First-principles data

formula  symmetry  system  experimental value  method  remark  highest optical phonon frequency at Γ [1/cm]
trigonal HfZrNbTe6  P3m1  +1.6% biaxial strain in the (0001) plane  -  rVV10  without LO-TO splitting  215
ZnSb2  I4122  on the lattice of CdSb2  -  HSE06  without LO-TO splitting  174
trigonal Ti2Ru  P-3m1  -  -  MACE-MPA-0 (machine-learned potential)  without LO-TO splitting  268
monoclinic ordered Ba0.5Sr0.5Pb2Te3  C2/m  -1.2% uniaxial strain along [010]  -  PBEsol  without LO-TO splitting  146
cubic Ca2Ta2O7  Fd-3m  -4.5% uniaxial strain along [111]  -  PBEsol  without LO-TO splitting  959
Mg2AsN3  Cmc21  -  -  r2SCAN  without LO-TO splitting  849
SnGeSi6  P-42m  -  -  r2SCAN  without LO-TO splitting  475
tetragonal CaYPt2  P4/mmm  -  -  PET-MAD-S 1.6 (machine-learned potential)  without LO-TO splitting  228
rock-salt ScN  -  +1.5% biaxial strain in the (110) plane  ScN (Fm-3m): highest zone-centre phonon 340.7 cm⁻¹ (film, spectroscopic ellipsometry)  optB88-vdW  without LO-TO splitting  274
tetragonal MgYSn2  P4/mmm  +1.5% shear strain between [001] and [110]  -  PBEsol  without LO-TO splitting  211
VGaO3  R-3  on the lattice of VAlO3  -  CHGNet 0.3.0 (machine-learned potential)  without LO-TO splitting  667
monoclinic Mg3AsBr3  Pm  -  -  PET-OMAD-S+D3(BJ) (machine-learned potential)  doubtful: it relaxed to a cell whose proportions differ from the given one's by over 8%; without LO-TO splitting  379